Computed values

PBE run on ZrVTeS7 (P1) finished: enthalpy of formation = -0.72 eV per atom
PET-MAD-S 1.6 (machine-learned potential) run on W2MoSi6 (Fmmm) finished: enthalpy of formation = -0.36 eV per atom
SevenNet-0 (machine-learned potential) run on Cd2Zn2MgO5 (#8) finished: enthalpy of formation = -1.52 eV per atom
PW91 run on V2ZrCN2 (#156) (remark: doubtful: it includes the strain energy of another functional's geometry) finished: enthalpy of formation = -1.13 eV per atom
SevenNet-0 (machine-learned potential) run on Pb4Te3Se (#47) finished: enthalpy of formation = -0.47 eV per atom
LDA run on CrPS4 (C2/m) (remark: doubtful: it includes the strain energy of another functional's geometry) finished: enthalpy of formation = -0.56 eV per atom
PBEsol run on Li2ScAg2 (C2/m) finished: enthalpy of formation = -0.16 eV per atom
MACE-MPA-0 (machine-learned potential) run on yttrium oxychloride (YOCl) (#129) finished: enthalpy of formation = -3.20 eV per atom [experiment: formation enthalpy = -1005 kJ/mol (powder, 298 K, solution calorimetry in 4 N HCl)]
MACE-MPA-0 (machine-learned potential) run on Bi3SbPO4Cl (Cm) finished: enthalpy of formation = -1.04 eV per atom
PBE+D3(BJ) run on HfZr3Se8 (P-3m1) finished: enthalpy of formation = -1.34 eV per atom
PBEsol run on Si5GeN8 (#166) finished: enthalpy of formation = -0.97 eV per atom
PBEsol run on SnZnMgGeO6 (#146) finished: enthalpy of formation = -1.90 eV per atom